Computed values

According to r²SCAN, Fe1 V2 (P-3m1, trigonal) has a formation energy of -0.03 eV per atom.

According to PBEsol+DMFT, Co4 Ga1 Sc5 (P4/mmm, tetragonal) (+2.4% [100] uniaxial strain) has a largest lasting moment of a d shell in the paramagnet of 0.259 μB, a largest instantaneous moment of a d shell of 1.433 μB and a mass enhancement of the quasiparticles of 1.443.

According to HSE, Au1 Cr2 Ni1 (P4/mmm, tetragonal) has a net magnetic moment of 0.22 μB per atom.

According to GGA-PBEsol, TiMnPtIn (F-43m) (on the lattice of TiMnPtAl) has a density of states within about 0.2 eV of the Fermi level of 0.242 states/eV per atom, a mean Fermi velocity of 2.046 10⁵ m/s and a largest spin moment on one atom of 0.000 μB.

At the r²SCAN level, CuCd2GaS4 (Pmn21) shows an onset of strong absorption (10 per μm) of 2.668 eV, a reflectance at 589 nm of 21.43 %, a refractive index at 589 nm of 2.713, a refractive index at 193 nm of 2.219 and an extinction coefficient at 193 nm of 1.531.

At the r²SCAN level, chalcopyrite copper aluminum telluride (+1.6% [100] uniaxial strain, lateral dimensions fixed) shows an energy relative to the unstrained cell of 1.634 meV/atom and a uniaxial stress, positive in tension of 1.353 GPa.

At the PET-OMat-S (machine-learned potential) level, Cr4 Ga3 Nb1 (I4/mmm, tetragonal) shows a formation energy of 0.02 eV per atom.

According to AM05, Ag1 Au1 (Pmma, orthorhombic) has a reflectance at 589 nm of 74.45 %, a refractive index at 589 nm of 0.805, an extinction coefficient at 589 nm of 3.057, a refractive index at 193 nm of 1.331 and an extinction coefficient at 193 nm of 1.196.

In experiments on unstrained Ca3 O1 Si1 (Pnma), the volume is 20.98 Å³/atom (diffraction). At the GAM level, Ca3 O1 Si1 (Imma, orthorhombic) (biaxial ε_∥ = -1.5%, (010) plane) shows a volume of 20.6 Å³ per atom.

According to rVV10, bismuth tribromide (BiBr3) (R-3, rhombohedral) has a theoretical smallest direct gap of 2.514 eV.

According to r²SCAN, Co2 Fe1 Ni9 (P4/mmm, tetragonal) (remark: without LO-TO splitting) has a highest zone-center phonon frequency of 294 cm⁻¹.

In experiments on SrO (Fm-3m), the volume is 17.19 Å³/atom (298 K, diffraction). According to PET-OMat-S+D3(BJ) (machine-learned potential), strontia (SrO) (P6_3/mmc, hexagonal) has a volume of 16.9 Å³ per atom.